Compound & Symmetry & System & Method & Remark & Result & experiment \\
\hline
Zr3Bi2Te & Cmcm & (010) surface & r2SCAN & on (010), O next to Zr, H to Bi and Zr & H₂O dissociation barrier relative to the adsorbed molecule at the r2SCAN level 0.51 eV; E_TS for H₂O dissociation in r2SCAN -0.82 eV & - \\
ScB₃O₆ & C2 & - & r2SCAN & - & ρ 2.51 g/cc; energy relative to the most stable decomposition products 40 meV/atom; cohesion energy 6.81 eV/atom & - \\
(0001) AlZr₄N₂ surface & P6₃/mmc & - & r2SCAN & - & surface energy per unit area 1.84 J/m² & - \\
AgCu₃Rh₄S₈O₃₂ & C2/m & - & HSE06 & - & calculated energy band gap 2.00 eV & - \\
KMoO₅PCl & P4/nmm & - & r2SCAN+U & - & magnetization M 0.00 μB/atom & - \\
SnBa₂Te₅ & Pnma & - & r2SCAN+rVV10 & - & mean atomic volume 36.6 Å3/atom & SnBa2Te5 (P21/c): volume = 36.63 Å³/atom (293 K, diffraction) \\
(0001) GaLa₆Si₂ surface & P6̄2m & - & r2SCAN+rVV10 & - & surface energy per unit area 1.04 J/m² & - \\
SnMg₂₆Se₂₇ & Fm3̄m & - & B3LYP & - & ΔE_f -1.41 eV/atom & - \\
LiTiCoSi & F-43m & (110) surface & r2SCAN & on (110), next to Co, Si and Ti & E_ads(dissociated H₂, adjacent fragments, r2SCAN) -1.97 eV & - \\
AlSb(BO3)2 & C2 & - & HSE06 & - & calculated lowest direct bandgap 5.94 eV; calculated electronic band gap E_g with SOC included 5.55 eV; ρ 3.25 g/cc; energy relative to the most stable decomposition products 10 meV/atom & - \\
NiWO4 & P2/c & (010) surface & HSE06, as a correction to r2SCAN+U+rVV10 & - & IP (HSE06) 7.53 eV; depth of the HSE06 conduction band edge below the vacuum level at the most stable surface 3.57 eV & - \\
(111) ScGe₂ surface & Cmcm & - & r2SCAN & on (111), C next to Sc, H to Ge and Sc & CH₄ dissociation barrier relative to the adsorbed molecule at the r2SCAN level 1.49 eV; activation barrier E_a for dissociative adsorption of CH₄(g) calculated with the r2SCAN functional 1.363 eV; E_TS for CH₄ dissociation in r2SCAN 1.36 eV & - \\
ferroelectric TaLiO₃ & - & - & HSE06 & - & magnetization M 0.00 μB/atom & - \\
(210) TlY₃N surface & Pm3̄m & - & r2SCAN & - & vacuum work function 3.28 eV & - \\
V₆Sr₈O₁₉ & Pmmm & Vac_V⁰ defect & r2SCAN & - & vacancy-induced change in total magnetic moment -2.53 μB & - \\
Ni₂La₃B₂N₃ & I4/mmm & - & r2SCAN & - & mean atomic volume 14.1 Å3/atom & volume = 14.30 Å³/atom (diffraction) \\